Simulation summary

Q: What does PET-OMat-S (machine-learned potential) give for CaF2 (Pnma) (at 2.5 GPa)?
A: The volume per atom is 13 Å3/atom.
Measurements on CaF2 (Fm-3m) at ambient pressure find a volume of 13.58 Å³/atom (diffraction).

Q: What does PW91 give for Fe3MnN (P4/mmm) (under +6.75% shear between [001] and [110])?
A: The mean density of states in a window of roughly ±0.2 eV centred on EF is 0.940 states/eV per atom, the degree of spin polarisation around EF is -36.07 % and the highest spin magnetic moment among all atomic sites is 2.958 μB.

Task: estimate the GGA-PBE result for Ru12Mn4Re12Ti (I-43m).
Answer: formation enthalpy 0.0 eV atom⁻¹

Task: estimate the PET-MAD-S 1.6+D3(BJ) (machine-learned potential) result for LuYO3 (R3c) (uniaxially strained by +1.5% along [11-20]).
Answer: volume per atom 14 Å3/atom

Task: estimate the PET-OMat-S (machine-learned potential) result for AlSb (F-43m).
Answer: empirically estimated Vickers hardness 4.263 GPa, polycrystalline longitudinal sound velocity 4.612 km/s, transverse wave speed cT in a polycrystalline solid 2.629 km/s and ΘD (elastic) 279.2 K
When it is measured, the Knoop hardness is 4 GPa, the longitudinal speed of sound is 4.91 km/s, the transverse speed of sound is 2.84 km/s and the Debye temperature is 292 K.

Q: What does GGA-PBEsol give for a sheet of Mo2SeS3 (+1.6% uniaxial strain along a shortest lattice vector, other dimensions held)?
A: The E_strain is 2.749 meV per atom and the σ2D (uniaxial, tensile positive) is 2.027 N/m.

Q: What does GGA-PBEsol give for a 2D sheet of MoWS2Te2 (biaxial in-plane strain ε = +2%)?
A: The EA is 4.0 eV.

Task: estimate the GGA-PBEsol result for Mo2K3O7Cl (P63/mmc) (remark: doubtful).
Answer: electron band mass 3.20 mₑ

Q: What does HSE give for rutile (titanium dioxide)?
A: The calculated lowest direct bandgap is 3.375 eV.
As measured, TiO2 (P42/mnm) has a smallest direct gap of 3.2 eV (rutile).

Q: What does HSE06@PBE give for Sn3SiC4 (P-43m)?
A: The calculated bandgap is 2.4 eV.

Task: estimate the GGA-PBE result for Ni3Pd3Ti2 (P63/mmc).
Answer: highest spin magnetic moment among all atomic sites 0.000 μB

Task: estimate the GGA-PBEsol result for NiIrGeSi (Pm).
Answer: density 10.69 g/cm³, mean distance to the closest neighbouring atom 2.351 Å, unit cell dimension a 5.417 Å, b-axis lattice constant 3.375 Å, lattice parameter c 5.975 Å and β (conventional cell) 90.06 deg

Task: estimate the LDA+U result for Ti2N2O (Cmc21) (uniaxially strained by +2% along [100]).
Answer: calculated bandgap 2.2 eV

Q: What does GGA-PBE give for SnZrSr2O6 (C2/m)?
A: The shortest bond length from Sn to its first coordination sphere is 2.086 Å and the longest Sn bond length in the first coordination shell is 2.093 Å.

Task: estimate the rev-vdW-DF2 result for titanium (P6/mmm) (at 2 GPa).
Answer: volume per atom 17 Å3/atom
Experimentally, Ti (P63/mmc) at ambient pressure has a volume of 17.64 Å³/atom (diffraction).

Q: What does r²SCAN give for ThB12 (Fm-3m) (remark: without LO-TO splitting)?
A: The maximum zone-center phonon frequency (no LO-TO splitting) is 959 cm⁻¹.